According to rev-vdW-DF2, trigonal Ga7AlSe5S3 in P3m1 (+1.5% (0001) biaxial strain) has an energy relative to the unstrained cell of 3.271 meV/atom and a mean in-plane stress, positive in tension of 1.623 GPa. At the GGA-PBEsol level, monoclinic CuMoO4 (copper molybdate) in P2/c shows a formation energy of -1.53 eV/atom. When CuMoO4 (P-1) is measured, the formation enthalpy is -226.6 kcal/mol. At the r²SCAN level, fcc iridium in Fm-3m shows a volume of 14.3 Å³/atom. Experiment gives Ir (Fm-3m) a volume of 14.15 Å³/atom (diffraction). At the PBEsol+U level, USb2 in P4/nmm shows a theoretical band gap of 0.00 eV. Experimentally, it has a band gap of 0 eV (a metal, no gap). According to HSE, trigonal Ca3Ga3Si2SbO14 in P321 (-1.5% (0001) biaxial strain) has a lattice constant a of 8.008 Å, a lattice constant c of 5.050 Å, a density of 4.330 g/cm³, a mean distance to the nearest neighbour of 1.817 Å, a shortest distance from Ga to its first shell of neighbours of 1.832 Å and a longest distance from Ga to its first shell of neighbours of 1.851 Å. According to GGA-PBEsol, hexagonal Ba2PtCuSb2 in P-6m2 (-1.5% (0001) biaxial strain) has a density of states within about 0.2 eV of the Fermi level of 0.388 states/eV per atom, an energy relative to the unstrained cell of 6.821 meV/atom and a mean in-plane stress, positive in tension of -2.588 GPa. At the r²SCAN level, CdMn3Se2Te2 in R3m (at 2 GPa) (remark: not the ground state) shows a lattice constant a of 4.324 Å, a lattice constant c of 42.33 Å, a density of 5.017 g/cm³ and a mean distance to the nearest neighbour of 2.600 Å. At the r²SCAN level, monoclinic La3Ru2Ga3 in C2/m shows a formation energy of -0.57 eV/atom. At the GGA-PBEsol level, Y3Pt2AuIn3 in P-62m shows a density of 10.35 g/cm³, a mean distance to the nearest neighbour of 2.874 Å, a lattice constant a of 7.716 Å, a lattice constant c of 3.730 Å and a mean distance from the Y site to its 11 nearest neighbours of 3.152 Å. According to GGA-PBEsol, ScBiS3 in R3c (-2% biaxial strain in the (0001) plane) has an energy relative to the unstrained cell of 6.292 meV/atom and a mean in-plane stress, positive in tension of -2.127 GPa. At the GGA-PBEsol level, monoclinic Lu2AlNbO7 in Cm (+1.6% (001) biaxial strain) shows an energy relative to the unstrained cell of 4.116 meV/atom and a mean in-plane stress, positive in tension of 3.079 GPa. According to SOGGA11, Y2WMoSi2C in Cm has a density of states within about 0.2 eV of the Fermi level of 0.281 states/eV per atom. At the rVV10 level, monoclinic CH3Br in P2_1/c shows a formation energy of -0.27 eV/atom. According to r²SCAN, monoclinic HfZrTiS3Se3 in Cm has an onset of strong absorption (10 per μm) of 1.385 eV, a reflectance at 589 nm of 44.40 %, a refractive index at 589 nm of 3.551, an extinction coefficient at 589 nm of 2.199, a refractive index at 193 nm of 1.822 and an extinction coefficient at 193 nm of 1.781. At the rev-vdW-DF2 level, rhombohedral Ga5N4Sb in R3m (under biaxial strain of +1% in the (0001) plane, other dimensions fixed) shows a density of states within about 0.2 eV of the Fermi level of 0.133 states/eV per atom, an energy relative to the unstrained cell of 2.693 meV/atom and a mean in-plane stress, positive in tension of 2.986 GPa. At the GGA-PBEsol level, Co2PtNi in Amm2 (-4.5% biaxial strain in the (100) plane, other dimensions held) (remark: doubtful: the average over energy may be far from the value at the Fermi level itself, and can even change the other way) shows a density of states within about 0.2 eV of the Fermi level of 0.920 states/eV per atom and a spin polarisation near the Fermi level of -63.77 %.